Formula, Space group, Case, Functional, Remark, Result, observed
orthorhombic Ag4 Cu1 In1, #38, -, GGA-PBEsol, -, DOS within ~0.2 eV of E_F 0.290 states/eV per atom; shear modulus (VRH average) 25.28 GPa; Young's modulus (Voigt–Reuss–Hill average) 70.49 GPa; Poisson's ratio (Voigt–Reuss–Hill average) 0.394; longitudinal acoustic velocity (polycrystalline average) 3.773 km s⁻¹; polycrystalline shear wave velocity 1.578 km s⁻¹, -
tetragonal Au1 Ru1 Ti2(110), #123, 6.4 Å thick film, BEEF-vdW, -, DOS within ~0.2 eV of E_F 0.933 states/eV per atom, -
NbPt2, I4/mmm, "(110) surface, 9.6 Å film", HSE, -, DOS within ~0.2 eV of E_F 0.430 states/eV per atom, -
tetragonal Ag1 Pd5 Zn4(110), #123, 8.2 Å thick film, GGA-PBEsol, doubtful, DOS within ~0.2 eV of E_F 0.309 states/eV per atom, -
tetragonal Cd1 Se2 Sn1(110), #123, 11.6 Å thick film, r²SCAN, -, DOS within ~0.2 eV of E_F 0.164 states/eV per atom, -
hexagonal Cu5 Si1(10-10), #189, 3.8 Å thick film, HSE12s, -, DOS within ~0.2 eV of E_F 0.262 states/eV per atom, -
monoclinic Bi2 Ir1(110), #12, 7.8 Å thick film, HISS, -, DOS within ~0.2 eV of E_F 0.427 states/eV per atom, -
monoclinic Hf5 N2 Zr2(010), #12, 8.8 Å thick film, HSE, -, DOS within ~0.2 eV of E_F 0.510 states/eV per atom, -
tetragonal Ir2 La1 Zr2(100), #139, 4.5 Å thick film, BEEF-vdW, -, DOS within ~0.2 eV of E_F 1.082 states/eV per atom, -
orthorhombic Pd1 V1(110), #62, 3.9 Å thick film, r²SCAN, "doubtful: the cells may be in different spin or electronic states, so their differences needn't come from the stated change", DOS within ~0.2 eV of E_F 1.092 states/eV per atom, -
rhombohedral In4 Mg1 Ni2(10-11), #166, 11.1 Å thick film, DFT-LDA, -, DOS within ~0.2 eV of E_F 0.557 states/eV per atom, -
tetragonal Pd7 Ti1(100), #139, 7.7 Å thick film, HSE, -, DOS within ~0.2 eV of E_F 0.316 states/eV per atom, -
hexagonal Co1 Ni1, #187, -, LDA (VWN), -, DOS within ~0.2 eV of E_F 1.048 states/eV per atom; avg. Fermi velocity v_F 3.099 10⁵ m/s; spin polarisation near the Fermi level -70.10 %; maximum local spin moment 1.659 μ_B, "Co1 Ni1 (alloy, Fm-3m): ordered moment 1.8 μB (for Co, neutron diffuse scattering)"
hexagonal Sn2 Ta1(11-20), #180, 6.2 Å thick film, GGA-PBEsol, -, DOS within ~0.2 eV of E_F 1.004 states/eV per atom, -
cubic Ba1 Bi3(111), #221, 8.8 Å thick film, HISS, doubtful, DOS within ~0.2 eV of E_F 0.508 states/eV per atom, -
orthorhombic Ga3 Y4 Zn1, #44, -, r²SCAN+rVV10, -, DOS within ~0.2 eV of E_F 0.762 states/eV per atom, -
rhombohedral Sr1 Zn3(11-20), #166, 4.3 Å thick film, GGA-PBEsol, -, DOS within ~0.2 eV of E_F 0.865 states/eV per atom, -
Ni3 V1, -, "(10-10) thin film, thickness: approx. 8 Å", r²SCAN, -, DOS within ~0.2 eV of E_F 0.685 states/eV per atom, -
tetragonal Ta8 Ti1, #139, -, r²SCAN-L, -, DOS within ~0.2 eV of E_F 1.546 states/eV per atom, -
monoclinic Cu2 Ni1 Sn4(001), #12, 10.3 Å thick film, BEEF-vdW, -, DOS within ~0.2 eV of E_F 0.385 states/eV per atom, -
La2RhSn4, Amm2, "(110) surface, 8.1 Å film", BEEF-vdW, -, DOS within ~0.2 eV of E_F 0.730 states/eV per atom, -
tetragonal Te1 Zr3(110), #123, 7.8 Å thick film, r²SCAN+D3(BJ)-ATM, -, DOS within ~0.2 eV of E_F 1.108 states/eV per atom, -
monoclinic As1 Au1 Te1(100), #12, 11.9 Å thick film, v2-sregTM, doubtful, DOS within ~0.2 eV of E_F 0.411 states/eV per atom, -
monoclinic Sb1 Se1, #12, "isolated sheet, N = 2 layers", TM, -, DOS within ~0.2 eV of E_F 0.054 states/eV per atom, -